Computed values

1. trigonal SbGaN2 (space group No. 156): DFT-PBE calculated bandgap energy 0.21 eV
2. hexagonal InAuO2 (space group No. 194), +1.2% [11-20] uniaxial strain: DFT (LDA) calculated bandgap energy 0.00 eV
3. C40 chromium disilicide, biaxial ε∥ = -0.75%, (0001) plane: DFT-r2SCAN calculated bandgap energy 0.60 eV; vs experimental value: unstrained CrSi2 (C40, P6222): band gap 0.35 eV (single crystal)
4. triclinic Al6As5Sb (space group No. 1), using the Ga6As5Sb cell parameters: HSEsol calculated bandgap energy 1.82 eV
5. GeTiO4 (space group Cmmm): GW (G0W0@PBEsol) calculated bandgap energy 2.81 eV
6. SrAg4PbO4 (space group C2), +3% biaxial strain in the (010) plane: DFT-HSE06 calculated bandgap energy 2.97 eV
7. nevskite (BiSe) (space group P-3m1), +0.5% biaxial strain in the (0001) plane: PBE+D3 calculated bandgap energy 0.00 eV
8. cubic PbCa3 (space group No. 221): DFT (LDA) calculated bandgap energy 0.00 eV
9. orthorhombic TaYLa2O7 (space group No. 65), pressurized to 5 GPa: HSE06@PBE calculated bandgap energy 4.75 eV
10. cubic GaIn3P4 (space group No. 215), -3.6% [110] uniaxial strain: GW (G0W0@PBE) calculated bandgap energy 1.24 eV; vs experimental value: In0.75Ga0.25P (P63mc): band gap 1.6 eV (nanostructure, 10 K, photoluminescence assigned to band-to-band emission)
11. WZ gallium arsenide: DFT-HSE06 calculated bandgap energy 0.75 eV; vs experimental value: GaAs (phase not stated): band gap 1.4 eV (direct, absorption edge)
12. ZnSnO2 (space group P4mm): DFT (LDA) calculated bandgap energy 1.44 eV
13. rock-salt hafnium nitride, (001) biaxial strain, ε∥ = +2.4%, ε⊥ = 0: optB88-vdW calculated bandgap energy 0.00 eV; vs experimental value: unstrained HfN (Fm-3m): band gap 0 eV (a metal, no gap)
14. monoclinic GaScN2 (space group No. 12): DFT-PBE calculated bandgap energy 1.21 eV
15. cubic barium stannate (space group No. 221), +1% [111] uniaxial strain: PBE0@PBE calculated bandgap energy 3.23 eV; vs experimental value: unstrained BaSnO3 (perovskite, Pm-3m): band gap 3.1 eV
16. monoclinic Ba2Sb2O5 (space group No. 14), (001) biaxial strain, ε∥ = +2%, ε⊥ = 0: GLLB-SC calculated bandgap energy 3.36 eV
17. Pb4S2SeTe, isolated sheet: DFT-HSE06 calculated bandgap energy 1.56 eV
18. hexagonal Mo2SSe3 (space group No. 187), biaxial ε∥ = -1%, (0001) plane: HSE06@PBE calculated bandgap energy 0.86 eV
19. In5ScN6 (space group P31m): DFT-HSE06 calculated bandgap energy 1.62 eV
20. GeSiO4 (space group P-421m), +1% biaxial strain in the (001) plane: DFT-PBEsol calculated bandgap energy 2.85 eV
21. calcite-type indium borate, biaxial ε∥ = -1.5%, (0001) plane: r2SCAN+rVV10 calculated bandgap energy 3.66 eV; vs experimental value: unstrained InBO3 (calcite type, R-3c): band gap 5.3 eV (powder)
22. zinc-blende indium phosphide: GW (G0W0@LDA) calculated bandgap energy 1.39 eV; vs experimental value: band gap 1.35 eV (cubic (-43m))
23. orthorhombic ReMo2TaS8 (space group No. 25), biaxial ε∥ = -1%, (010) plane: DFT (LDA) calculated bandgap energy 0.52 eV
24. Mo2Zr Laves phase, biaxial ε∥ = -0.8%, (001) plane: DFT (LDA) calculated bandgap energy 0.00 eV; vs experimental value: unstrained Mo2Zr (Laves, Fd-3m): band gap 0 eV (a metal, no gap)